{"formula": "CdCuO₂", "sg": "P4̄m2, tetragonal", "xc": "DFT-PBE", "formation energy [eV per atom]": -0.86}
{"formula": "CaZrO₃", "sg": "P4mm, tetragonal", "experimental value": "CaZrO3 (Pnma): formation enthalpy = -1776 kJ/mol, or -3.682 eV/atom (powder, 298.15 K, hydrofluoric acid solution calorimetry)", "xc": "DFT-PBE", "formation energy [eV per atom]": -3.19}
{"formula": "wurtzite BN", "experimental value": "formation enthalpy = -262 kJ/mol (w-BN (wurtzitic), 298 K, derived from measured w-BN to h-BN transformation enthalpy, differential scanning calorimetry)", "xc": "PW91", "formation energy [eV per atom]": -1.20}
{"formula": "Zr₃Si₅Ge₈", "sg": "Pmm2, orthorhombic", "xc": "PET-MAD-S 1.6 (machine-learned potential)", "formation energy [eV per atom]": 0.18}
{"formula": "VTaC₂", "sg": "P6̄m2, hexagonal", "xc": "MACE-MPA-0 (machine-learned potential)", "formation energy [eV per atom]": -0.49}
{"formula": "Rb₆SbPTe₈", "sg": "Amm2, orthorhombic", "xc": "DFT (r2SCAN)", "formation energy [eV per atom]": -0.79}
{"formula": "TbNi₅Sb", "sg": "R3̄m, rhombohedral", "xc": "DFT-PBE", "formation energy [eV per atom]": -0.37}
{"formula": "ordered In₀.₇₅Ga₀.₂₅Sb₀.₇₅As₀.₂₅", "sg": "Amm2, orthorhombic", "xc": "DFT-PBEsol", "formation energy [eV per atom]": -0.07}
{"formula": "ordered InAs₀.₂₅Sb₀.₇₅", "sg": "P3m1, trigonal", "xc": "rSCAN", "remark": "doubtful: it includes the strain energy of another functional's geometry", "formation energy [eV per atom]": -0.24}
{"formula": "CrVO₃F₂", "sg": "Cmcm, orthorhombic", "xc": "PBE+U", "formation energy [eV per atom]": -2.57}
{"formula": "CaNdZnTaO₆", "sg": "F4̄3m, cubic", "xc": "SevenNet-l3i5 (machine-learned potential)", "formation energy [eV per atom]": -2.62}
{"formula": "B₄Sb₂AsP", "sg": "P4̄2m, tetragonal", "xc": "DFT (LDA)", "remark": "doubtful: it includes the strain energy of another functional's geometry", "formation energy [eV per atom]": 0.16}
{"formula": "ordered Hf₀.₅Zr₀.₅GeO₄", "sg": "I4̄, tetragonal", "xc": "DFT-PBEsol", "formation energy [eV per atom]": -2.70}
{"formula": "AgSnF₆", "sg": "P1̄, triclinic", "xc": "DFT (r2SCAN)", "remark": "doubtful: it includes the strain energy of another functional's geometry", "formation energy [eV per atom]": -2.13}
{"formula": "TlCuTiN₂", "sg": "P4̄m2, tetragonal", "xc": "DFT (r2SCAN)", "formation energy [eV per atom]": -0.38}
{"formula": "Ho₁₈Co₅Sn₄", "sg": "Pm, monoclinic", "xc": "DFT-PBE", "formation energy [eV per atom]": -0.35}
{"formula": "MnTiO₂Br₂", "sg": "Pmm2, orthorhombic", "xc": "rev-vdW-DF2", "formation energy [eV per atom]": -1.97}
{"formula": "ordered Mg₀.₇₅Cd₀.₂₅O", "sg": "P2/m, monoclinic", "xc": "SevenNet-0 (machine-learned potential)", "formation energy [eV per atom]": -2.24}
{"formula": "Al₂NP", "sg": "P3m1, trigonal", "xc": "PBE+D3(BJ)", "formation energy [eV per atom]": -0.49}
{"formula": "InGa3AlP5", "sg": "R3m", "xc": "DFT (r2SCAN)", "formation energy [eV per atom]": -0.51}
{"formula": "WP", "sg": "P-6m2", "xc": "DFT (LDA)", "formation energy [eV per atom]": -0.52}
{"formula": "Mn3Sn", "sg": "P63/mmc", "xc": "DFT-PBEsol", "formation energy [eV per atom]": 0.10}
{"formula": "ordered Ge₀.₅Si₀.₅O₂", "sg": "P4̄2₁m, tetragonal", "xc": "DFT (r2SCAN)", "remark": "doubtful: it includes the strain energy of another functional's geometry", "formation energy [eV per atom]": -2.36}
{"formula": "BaHfS3", "sg": "P3m1", "xc": "DFT-PBEsol", "formation energy [eV per atom]": -1.61}
{"formula": "ordered Mg₀.₇₅Hg₀.₂₅F₂", "sg": "Pmmm, orthorhombic", "xc": "SevenNet-l3i5+D3(BJ) (machine-learned potential)", "formation energy [eV per atom]": -3.00}
{"formula": "ordered W₀.₅Mo₀.₅", "sg": "Cmmm, orthorhombic", "xc": "DFT-PBEsol", "remark": "doubtful: it includes the strain energy of another functional's geometry", "formation energy [eV per atom]": 0.01}
{"formula": "Li₂CoRhO₄", "sg": "C2/m, monoclinic", "xc": "DFT-PBE", "formation energy [eV per atom]": -1.31}
{"formula": "ZrPtSe₄", "sg": "P2/m, monoclinic", "xc": "PBE+D3(BJ)", "formation energy [eV per atom]": -0.76}
{"formula": "HfW₂Si₆", "sg": "C2/m, monoclinic", "xc": "PET-OMat-S (machine-learned potential)", "formation energy [eV per atom]": -0.32}
{"formula": "W₃Co₂₀B₆", "sg": "Fm3̄m, cubic", "xc": "DFT-PBE", "formation energy [eV per atom]": -0.23}
{"formula": "Ge₃HfO₈", "sg": "C2/m, monoclinic", "xc": "DFT-PBE", "formation energy [eV per atom]": -2.04}
{"formula": "Zn₄Sb₂S", "sg": "P4/mmm, tetragonal", "xc": "SevenNet-0 (machine-learned potential)", "formation energy [eV per atom]": 0.02}